Formula & Symmetry & Case & Method & Remark & Static k value & measured \\
\hline
RbMgAs & P4/nmm & - & GGA-PBEsol & doubtful & 12 & - \\
Na2H4BO4Cl & P4/nmm & - & GGA-PBEsol & - & 5 & - \\
rock-salt BaS & Fm-3m & +1.6% biaxial strain in the (111) plane & GGA-PBEsol & - & 15 & unstrained BaS (Fm-3m): static permittivity 11.3 \\
C13H11Br2N2Sb & Cm & under 8 GPa & GGA-PBEsol & - & 7 & - \\
ordered Mg0.25Zn0.75Se & P-43m & - & GGA-PBEsol & - & 9 & - \\
Na2UO4 & Pbam & [100], [010] shear strain component = +1.5% & r²SCAN & - & 10 & - \\
SrBiPO6 & P312 & - & GGA-PBEsol & - & 12 & - \\
SnMg2F6 & P-62m & under uniaxial strain of -1% in the [0001] direction & GGA-PBEsol & - & 13 & - \\
MgBeGe2P4 & I-4 & - & GGA-PBEsol & doubtful & 12 & - \\
ordered Hf0.5Zr0.5O2 & P-4m2 & (001) biaxial strain, ε = +1.2% & GGA-PBEsol & - & 107 & Hf0.5Zr0.5O2 (orthorhombic Pca2_1 (ferroelectric), Pca21): static permittivity 32 (film, 10 nm, 300 K, capacitance-electric field measurement) \\
alpha-Li3N & - & (0001) biaxial strain, ε = -2% & r2SCAN+D4 & - & 9 & unstrained Li3N (P6/mmm): static permittivity 10.5 (in the basal plane, infrared reflectivity) \\
TiSSe & I2_12_12_1 & - & GGA-PBEsol & - & 12 & - \\